Calculated properties

half-Heusler TiNiSb
functional: MS2
Ti spin moment: 0.00 Bohr magnetons

B2 TiCo
functional: PBE+D3
Ti spin moment: 0.01 Bohr magnetons
Co spin moment: 0.90 Bohr magnetons

Mn5Si3-type pentatitanium trisilicide
functional: vdW-DF3-opt2
Ti spin moment: 0.00 Bohr magnetons

B2 TiFe
functional: r2SCAN+D3
Ti spin moment: 0.00 Bohr magnetons
Fe spin moment: 0.00 Bohr magnetons

trigonal titanium dibromide [P-3m1, No. 164]
functional: AM05
remark: it relaxed far from the starting structure
Ti spin moment: 0.00 Bohr magnetons

tetragonal Na2Ti2Sb2O [I4/mmm, No. 139]
functional: AM05
Ti spin moment: 0.00 Bohr magnetons

half-Heusler TiCoSb [F-43m]
functional: MS2
Ti spin moment: 0.00 Bohr magnetons
Co spin moment: 0.00 Bohr magnetons

orthorhombic titanium oxybromide [Pmmn, No. 59]
functional: PBEsol
Ti spin moment: 0.00 Bohr magnetons

cubic Pd2TiIn [Fm-3m, No. 225]
functional: optB88-vdW
Ti spin moment: 0.00 Bohr magnetons

tetragonal Na2Ti2As2O [I4/mmm, No. 139]
functional: revPBE+D3
Ti spin moment: 0.29 Bohr magnetons

half-Heusler TiCoSn
functional: r2SCAN0
Ti spin moment: 0.79 Bohr magnetons
Co spin moment: 1.98 Bohr magnetons

CdI2-type titanium dichloride
functional: PBE0
Ti spin moment: 1.53 Bohr magnetons

hexagonal Ti5Ge3 [P6_3/mcm, No. 193]
functional: HSE06
Ti spin moment: 0.00 Bohr magnetons

γ-titanium aluminide [P4/mmm, No. 123]
functional: r2SCANh
Ti spin moment: 1.01 Bohr magnetons

hexagonal Ti2Ga [P6_3/mmc, No. 194]
functional: MS2
Ti spin moment: 0.00 Bohr magnetons

B2 nitinol
functional: r2SCAN+D4
Ti spin moment: 0.00 Bohr magnetons
Ni spin moment: 0.00 Bohr magnetons

perovskite YTiO3 [Pnma, No. 62]
functional: r2SCAN+rVV10
Ti spin moment: 0.65 Bohr magnetons
observed: ordered moment 0.753 μB (for Ti, 2 K, neutron powder diffraction)

B19 TiPt [Pmma, No. 51]
functional: r2SCAN+rVV10
Ti spin moment: 0.32 Bohr magnetons

corundum-type Ti2O3 [R-3c]
functional: r2SCAN+U
Ti spin moment: 0.64 Bohr magnetons

A15 Ti3Ir
functional: r2SCAN0
Ti spin moment: 0.31 Bohr magnetons

beta-Ti3Au [Pm-3n]
functional: r²SCAN
Ti spin moment: 0.00 Bohr magnetons